Simulation summary

hexagonal Lu5Ge3 (P63/mcm) by HSEsol -> E_form -0.90 eV per atom [experimental value: formation enthalpy = -745 kJ/mol, or -0.965 eV per atom (give or take 0.023, at 298 K)]
tolbachite (CuCl2) (C2/m) by r2SCAN+U+rVV10 (remark: in its own antiferromagnetic order) -> net spin moment 0.00 μB/atom
monoclinic CuP2 (copper diphosphide) (P21/c) by r2SCAN+rVV10 -> E_form -0.17 eV per atom [experimental value: formation enthalpy = -121 kJ/mol, or -0.418 eV/atom (298 K)]
orthorhombic Rh2Si (Pnma) by r2SCAN meta-GGA -> E_form -0.74 eV per atom